* half-Heusler DyNiSb, on the r2SCAN structure: PBE0 (remark: 4f levels left out) calculated E_g 1.04 eV [experimental value: band gap 0.13 eV (quoted experiment)]
* argyrodite-type Ag7AsS6, on the r2SCAN structure: mTASK calculated E_g 1.41 eV
* NbI5 [P-1]: rVV10 calculated E_g 0.59 eV [experimental value: NbI5 (phase not stated): band gap 1.0 eV]
* Na6Si3OS8 [P2_1/c], on the r2SCAN structure: r²SCAN with spin-orbit coupling calculated E_g 4.09 eV [experimental value: Na6Si3OS8 (monoclinic): band gap 3.57 eV]